Calculated properties

formula & symmetry & system & functional & remark & result & experimental value \\
\hline
Br2F2Sn & Cmmm & -1.2% biaxial strain in the (010) plane & r2SCAN+D3(BJ) & - & strain energy E_s 3.279 meV atom⁻¹; mean biaxial stress (tension positive) -1.636 GPa & - \\
Hf2VSe6 & P-3m1 & - & PET-OMat-S (machine-learned potential) & doubtful: it includes the strain energy of another functional's geometry & ΔE_f -1.07 eV/atom & - \\
GePdPtSi & P21 & - & r2SCAN & doubtful: it includes the strain energy of another functional's geometry & ΔE_f -0.38 eV/atom & - \\
MgO6Zn5 & P3m1 & +2% biaxial strain in the (0001) plane, other dimensions held & PBE & - & calculated band gap 0.92 eV & - \\
NaLi7O4 & Cm & - & SevenNet-l3i5+D3(BJ) (machine-learned potential) & - & bulk modulus K 70 GPa & - \\
Al2O3 & R3m & - & LDA & without LO-TO splitting & highest phonon wavenumber at q = 0 (without LO–TO splitting) 850 1/cm & Al2O3 (corundum, R-3c): highest zone-centre phonon 751 cm⁻¹ (ceramic, Raman backscattering) \\
beta-lead dioxide & P42/mnm & - & r2SCAN & - & min. optical phonon freq. at Γ (imag. as negative) 43.28 1/cm & - \\
Fe2LaO6Pb & R32 & - & revTPSS & - & near-Fermi-level density of states (DOS, window half-width ≈ 0.2 eV) 0.353 states/eV per atom; spin polarization near the Fermi level -49.23 %; largest atomic spin magnetic moment 2.797 μB & - \\
La2YLuO6 & Pm & +3% uniaxial strain along [100] & PBE & - & maximum first-shell Lu–neighbour separation r_max 2.388 Å; mean lateral strain ε_lat -0.702 % & - \\
wurtzite copper(I) chloride & - & - & PBE & - & bulk modulus K 49 GPa & CuCl (sphalerite, F-43m): bulk modulus 39.3 GPa \\
AlIn3N4 & Pm & - & SevenNet-0 (machine-learned potential) & - & mean atomic volume 14.6 Å³/atom & - \\
Cd2Mn2SeTe3 & P3m1 & +1.5% uniaxial strain along [1-100], other dimensions held & PBE & - & near-Fermi-level density of states (DOS, window half-width ≈ 0.2 eV) 0.283 states/eV per atom; spin polarization near the Fermi level 2.06 %; largest atomic spin magnetic moment 4.262 μB; strain energy E_s 1.042 meV atom⁻¹; uniaxial normal stress (compression negative) 0.912 GPa & - \\
CdHgSe2 & P-4m2 & -0.5% biaxial strain in the (001) plane & PBEsol & - & strain energy E_s 0.199 meV atom⁻¹; mean biaxial stress (tension positive) -0.200 GPa & - \\
Cs2AuPCl6 & P4/mmm & - & PET-MAD-S 1.6 (machine-learned potential) & - & ΔE_f -1.22 eV/atom & - \\
LiBiO3 & R-3 & - & SevenNet-l3i5 (machine-learned potential) & - & energy relative to the R3c ordering 7.971 meV atom⁻¹ & - \\
AlCr2O6V & R3 & - & PBE+U & not the ground state & largest atomic spin magnetic moment 3.039 μB & - \\
AlBi2O6Ti & P4/mmm & - & SevenNet-l3i5 (machine-learned potential) & - & min. optical phonon freq. at Γ (imag. as negative) -114.2 1/cm & - \\
Fe3Co2Ni7 & Amm2 & +2% uniaxial strain along [001] & PBEsol & - & maximum first-shell Fe–neighbour separation r_max 2.535 Å; mean lateral strain ε_lat -0.576 % & - \\
Pb2SeTe & P3m1 & - & r2SCAN & - & min. optical phonon freq. at Γ (imag. as negative) 31.35 1/cm & - \\
GaIn3Se2Te2 & F222 & at 3 GPa & LDA & - & calculated band gap 0.00 eV & - \\
Na2La2Cr3O10 & Immm & - & PBE+U & - & a-axis lattice constant 3.794 Å; lattice parameter b 3.857 Å; lattice constant c 28.07 Å & - \\
Ag2TaNbO6 & R3 & +2% biaxial strain in the (11-20) plane & PBE0@PBE & - & calculated band gap 4.53 eV & - \\
Au2Ga2SSe3 & P3m1 & - & PBE+D3(BJ) & doubtful & ⟨d⟩ from the Au site to its 4 NNs 2.628 Å & - \\
LiAgPbN2 & P-4m2 & - & PBE & - & min. optical phonon freq. at Γ (imag. as negative) 23.23 1/cm & - \\